Simulation summary

Q: What does GFN1-xTB (tight binding) give for AlB₄N₅ in Imm2, #44 (under biaxial strain of +2% in the (001) plane, other dimensions fixed)?
A: The E_strain is 11.66 meV/atom and the mean in-plane stress (negative in compression) is 13.02 GPa.

Q: What does r2SCAN+D4+SOC give for TeSe₃O₁₂ in P2, #3 (+4.5% [001]/[010] shear strain)?
A: The calculated minimum direct band gap is 1.632 eV.

Task: estimate the DFT-r2SCAN result for MgAuZn₂Se₄ in I4̄2m, #121 (-1.2% (001) biaxial strain).
Answer: unit-cell edge length a 5.563 Å, unit-cell parameter c 12.41 Å, theoretical density 5.774 g/cc, average nearest-neighbor distance ⟨d_NN⟩ 2.473 Å, shortest Zn–neighbor distance in the first coordination shell 2.440 Å and longest Zn bond length in the first coordination shell 2.440 Å

Q: What does PET-OMAD-S (machine-learned potential) give for CaZn₂Al in R3̄m, #166?
A: The cell volume per atom is 20.2 Å³ per atom.

Task: estimate the DFT-r2SCAN result for Ba₂TlVO₆ in I4/m, #87 (remark: doubtful).
Answer: Debye temperature derived from elastic moduli 420.5 K

Q: What does HISS give for LuCo2Ge2 in I4/mmm (+1.5% uniaxial strain along [001])?
A: The density of states N(E) averaged over approximately E_F ± 0.2 eV is 0.196 states/eV per atom, the E_strain is 2.337 meV/atom and the stress along the uniaxial loading direction (positive for tension) is 3.274 GPa.

Task: estimate the DD-r2SCANH result for kesterite Ag₂ZnSiS₄.
Answer: calculated minimum direct band gap 3.422 eV
When Ag2ZnSiS4 (monoclinic, Pc) is measured, the band gap is 3.28 eV (direct).

Q: What does OFR2 give for CuHf₂P₃ in P4̄m2, #115?
A: The density of states N(E) averaged over approximately E_F ± 0.2 eV is 0.326 states/eV per atom.

Q: What does HLE17 give for Mg₂CdZnO₄ in P4mm, #99?
A: The calculated bandgap is 1.79 eV.

Task: estimate the DFT-PBEsol result for BaPtInSn₂ in Imm2, #44 (+1.6% (001) biaxial strain).
Answer: lowest optical phonon frequency at Γ (imaginary shown as negative) 46.49 1/cm

Task: estimate the DFT-PBEsol result for zinc zirconate in R3c, #161 (remark: doubtful).
Answer: hole effective mass (harmonic mean over directions) 2.855 m_e

Task: estimate the DFT-r2SCAN result for ordered Cs₁.₅Rb₀.₅S in P4̄m2, #115 (at a pressure of 0.5 GPa) (remark: without LO-TO splitting).
Answer: highest Γ-point phonon frequency 182 1/cm

Task: estimate the MS0 result for Sc₂Au₄ZnGa in P4/mmm, #123.
Answer: density of states N(E) averaged over approximately E_F ± 0.2 eV 0.436 states/eV per atom

Q: What does DFT-HSE06 give for MnAlF₅ in Immm, #71 (+1.6% (100) biaxial strain)?
A: The largest atomic spin magnetic moment is 4.445 μ_B, the E_strain is 4.370 meV/atom and the mean in-plane stress (negative in compression) is 3.446 GPa.
In the lab, unstrained MnAlF5 (phase not stated) shows an ordered moment of 4.05 μB (for Mn, 1.2 K).

Q: What does r2SCAN+rVV10 give for Ga4SeTe5 in R-3m?
A: The calculated bandgap is 0.00 eV.

Task: estimate the PET-OMAD-S (machine-learned potential) result for Na2HgSiSSe3 in Cm.
Answer: cell volume per atom 24.7 Å³ per atom

Task: estimate the PET-MAD-S 1.6 (machine-learned potential) result for face-centered cubic gold.
Answer: cell volume per atom 17.8 Å³ per atom
Measurements on it find a volume of 16.88 Å³/atom (293 K, diffraction).

Q: What does MS0 give for Al₇NP₃As₃ in R3m, #160?
A: The hole effective mass (harmonic mean over directions) is 0.366 m_e.

Q: What does DFT-r2SCAN give for NaCaYF₆ in P3, #143?
A: The polycrystalline shear modulus in the Voigt-Reuss-Hill approximation is 48.84 GPa, the E_VRH is 123.8 GPa, the elastic tensor component C11 is 147.3 GPa, the elastic tensor component C12 is 54.47 GPa and the elastic tensor component C13 is 59.45 GPa.

Q: What does r2SCAN+SOC give for Hf₄AuN₂S in P6̄m2, #187?
A: The formation energy is -1.44 eV atom⁻¹.

Task: estimate the DFT-r2SCAN result for M-YTaO4 in C2/c (+2% uniaxial strain along [100]).
Answer: cell volume per atom 12.3 Å³ per atom
When unstrained YTaO4 (P2/c) is measured, the volume is 12.21 Å³/atom (diffraction).

Task: estimate the LAK result for ordered Sc₀.₅Ga₀.₅N in C2/m, #12.
Answer: calculated minimum direct band gap 2.064 eV

Q: What does rigid-ion Morse (force field) give for anatase-type zirconium dioxide (at a pressure of 4 GPa)?
A: The cell volume per atom is 14.0 Å³ per atom.
When ZrO2 (P21/c) at ambient pressure is measured, the volume is 11.74 Å³/atom (diffraction).

Q: What does DFT-HSE06 give for Sc₃CoCu₂ in P2/m, #10?
A: The density of states N(E) averaged over approximately E_F ± 0.4 eV is 0.574 states/eV per atom and the largest atomic spin magnetic moment is 1.637 μ_B.